Computed values

Compound	Space group	System	Theory	Remark	Result	measured
YScTaNbO8	P2	-1.2% uniaxial strain along [001]	DFT-r2SCAN	-	unit cell dimension a 5.011 Å; cell parameter along the b axis 5.668 Å; length of lattice vector c 5.120 Å; crystallographic density Dx 6.126 g cm⁻³; average nearest-neighbor distance ⟨dNN⟩ 1.957 Å; shortest O–neighbor distance in the first coordination shell 1.869 Å	-
PtCu2	I4/mmm	-	DFT-PBEsol	-	unit cell dimension a 2.775 Å; length of lattice vector c 9.814 Å; crystallographic density Dx 14.16 g cm⁻³; average nearest-neighbor distance ⟨dNN⟩ 2.510 Å	-
Mo₃ReS₇Se	P3m1, No. 156	under biaxial strain of +2% in the (0001) plane	PBE+D3(BJ)	-	unit cell dimension a 3.232 Å; length of lattice vector c 23.90 Å; crystallographic density Dx 5.972 g cm⁻³; average nearest-neighbor distance ⟨dNN⟩ 2.418 Å; shortest Re–neighbor distance in the first coordination shell 2.389 Å; longest center-to-vertex distance in the Re coordination polyhedron 2.390 Å	-
anatase TiO₂	-	-	DFT (LDA)	-	unit cell dimension a 3.747 Å; length of lattice vector c 9.466 Å; crystallographic density Dx 3.991 g cm⁻³; average nearest-neighbor distance ⟨dNN⟩ 1.915 Å; shortest Ti–neighbor distance in the first coordination shell 1.915 Å; longest center-to-vertex distance in the Ti coordination polyhedron 1.970 Å	a = 3.785, c = 9.494 Å (powder XRD), density 3.894 g/cm³ (anatase, 298 K, X-ray density from lattice parameters)
AuAg₂Bi₂	Cmce, No. 64	-	DFT-r2SCAN	-	unit cell dimension a 10.84 Å; cell parameter along the b axis 8.752 Å; length of lattice vector c 4.967 Å; crystallographic density Dx 11.71 g cm⁻³; average nearest-neighbor distance ⟨dNN⟩ 2.927 Å; shortest Ag–neighbor distance in the first coordination shell 2.862 Å	-
Cs₃K₃MnO₄	P6₃mc, No. 186	-	PBE+U	-	unit cell dimension a 9.439 Å; length of lattice vector c 6.712 Å	-
Cu₃TaSe₃S	R3m, No. 160	-	DFT-PBEsol	-	unit cell dimension a 7.793 Å; length of lattice vector c 9.801 Å; crystallographic density Dx 6.191 g cm⁻³; average nearest-neighbor distance ⟨dNN⟩ 2.355 Å; shortest S–neighbor distance in the first coordination shell 2.303 Å; longest center-to-vertex distance in the S coordination polyhedron 2.311 Å	-
Nd₃V₄Cd₃	I-4, No. 82	-	DFT-PBE	-	unit cell dimension a 11.42 Å; length of lattice vector c 7.113 Å	-
BaCd₂P₂	P-3m1, No. 164	-	DFT-PBE	-	unit cell dimension a 4.451 Å; length of lattice vector c 7.601 Å; crystallographic density Dx 5.400 g cm⁻³; average nearest-neighbor distance ⟨dNN⟩ 2.804 Å; shortest Ba–neighbor distance in the first coordination shell 3.265 Å; longest center-to-vertex distance in the Ba coordination polyhedron 3.265 Å	a = 4.402 Å (powder, Guinier X-ray diffraction)
TiAu2	I4/mmm	-	DFT-PBEsol	-	unit cell dimension a 3.413 Å; length of lattice vector c 8.457 Å; crystallographic density Dx 14.89 g cm⁻³; average nearest-neighbor distance ⟨dNN⟩ 2.788 Å; shortest Ti–neighbor distance in the first coordination shell 2.788 Å; longest center-to-vertex distance in the Ti coordination polyhedron 2.833 Å	a = 3.419 Å
SiC	Pmma, No. 51	-	DFT-r2SCAN	-	unit cell dimension a 3.011 Å; cell parameter along the b axis 3.107 Å; length of lattice vector c 9.102 Å; crystallographic density Dx 3.128 g cm⁻³; average nearest-neighbor distance ⟨dNN⟩ 1.837 Å; smallest separation between any silicon atom and another atom 1.863 Å	SiC (4H, P63mc): density 3.2 g/cm³
VTe₂	-	isolated sheet	DFT-PBEsol	-	unit cell dimension a 3.501 Å; average nearest-neighbor distance ⟨dNN⟩ 2.667 Å; vertical distance between the top and bottom atoms 3.481 Å	-
chalcopyrite CuGaTe2	I-42d	-	DFT-PBEsol	-	unit cell dimension a 5.984 Å; length of lattice vector c 11.96 Å; crystallographic density Dx 6.027 g cm⁻³; average nearest-neighbor distance ⟨dNN⟩ 2.566 Å; smallest separation between any copper atom and another atom 2.541 Å	a = 6 Å (chalcopyrite, 300 K), density 5.99 g/cm³ (chalcopyrite)
SiGe	Imm2	-2.25% biaxial strain in the (100) plane	DFT-PBEsol	-	unit cell dimension a 3.988 Å; cell parameter along the b axis 11.51 Å; length of lattice vector c 5.424 Å; crystallographic density Dx 4.031 g cm⁻³; average nearest-neighbor distance ⟨dNN⟩ 2.345 Å; shortest Ge–neighbor distance in the first coordination shell 2.369 Å	-
ScOs₂	P6₃/mmc, No. 194	uniaxial strain ε = +1.5% along [1-100]	DFT-r2SCAN	doubtful: the k-mesh, or the interpolation on it, may be too coarse	unit cell dimension a 5.219 Å; length of lattice vector c 8.531 Å	unstrained ScOs2 (C14, P63/mmc): a = 5.179, c = 8.484 Å
Cs₂Sn₂Br₃I₃	Pmmm, No. 47	under biaxial strain of +0.75% in the (001) plane	DFT-PBE	-	unit cell dimension a 5.931 Å; cell parameter along the b axis 6.193 Å; length of lattice vector c 12.62 Å; crystallographic density Dx 4.026 g cm⁻³; average nearest-neighbor distance ⟨dNN⟩ 3.279 Å; shortest Cs–neighbor distance in the first coordination shell 4.229 Å	-
Zr₄Cr₃N₇	C2/m, No. 12	uniaxial strain ε = -2% along [100]	DFT-PBEsol	-	unit cell dimension a 9.487 Å; cell parameter along the b axis 4.456 Å; length of lattice vector c 7.010 Å; crystallographic density Dx 7.003 g cm⁻³; average nearest-neighbor distance ⟨dNN⟩ 2.099 Å; shortest Zr–neighbor distance in the first coordination shell 2.164 Å	-
GeCSi₆	Cm, No. 8	under biaxial strain of -3.6% in the (100) plane	DFT-r2SCAN	-	unit cell dimension a 13.09 Å; cell parameter along the b axis 3.530 Å; length of lattice vector c 5.957 Å; crystallographic density Dx 3.068 g cm⁻³; average nearest-neighbor distance ⟨dNN⟩ 2.110 Å; shortest Si–neighbor distance in the first coordination shell 1.913 Å	-
Fe5Pt3Ni2	P2/m	-	DFT (LDA)	-	unit cell dimension a 6.279 Å; cell parameter along the b axis 2.608 Å; length of lattice vector c 7.648 Å; crystallographic density Dx 13.49 g cm⁻³; average nearest-neighbor distance ⟨dNN⟩ 2.481 Å; conventional-cell β 105.2 deg	-
Pb2TiHfO6	P4/mmm	-	DFT-r2SCAN	-	unit cell dimension a 4.049 Å; length of lattice vector c 8.017 Å; crystallographic density Dx 9.310 g cm⁻³; average nearest-neighbor distance ⟨dNN⟩ 2.145 Å; shortest O–neighbor distance in the first coordination shell 1.921 Å; longest center-to-vertex distance in the O coordination polyhedron 2.088 Å	-
ferroselite (FeSe₂)	-	uniaxial strain ε = +1.2% along [010]	DFT-PBE	doubtful	unit cell dimension a 4.794 Å; cell parameter along the b axis 5.845 Å; length of lattice vector c 3.593 Å; crystallographic density Dx 7.053 g cm⁻³; average nearest-neighbor distance ⟨dNN⟩ 2.379 Å; shortest Fe–neighbor distance in the first coordination shell 2.379 Å	FeSe2 (oP6, Pnnm): a = 4.8 Å (on the paper's own axes); unstrained FeSe2 (Pnnm): density 7.134 g/cm³ (300 K)
Al₂O₃	R3m, No. 160	under biaxial strain of -3% in the (0001) plane	DFT-PBE	-	unit cell dimension a 2.949 Å; length of lattice vector c 17.78 Å; crystallographic density Dx 3.792 g cm⁻³; average nearest-neighbor distance ⟨dNN⟩ 1.851 Å; shortest O–neighbor distance in the first coordination shell 1.703 Å; longest center-to-vertex distance in the O coordination polyhedron 2.025 Å	unstrained Al2O3 (hexagonal, R-3c): density 3.99 g/cm³ (298 K)
Zr₃Ti₅Si₈	Pmm2, No. 25	P = 2 GPa	DFT-PBE	-	unit cell dimension a 3.704 Å; cell parameter along the b axis 7.551 Å; length of lattice vector c 9.079 Å; crystallographic density Dx 4.824 g cm⁻³; average nearest-neighbor distance ⟨dNN⟩ 2.646 Å	-
ZnSiN₂	P-6m2, No. 187	-	PBE+D3(BJ)	-	unit cell dimension a 3.140 Å; length of lattice vector c 5.411 Å; crystallographic density Dx 4.367 g cm⁻³; average nearest-neighbor distance ⟨dNN⟩ 1.813 Å	-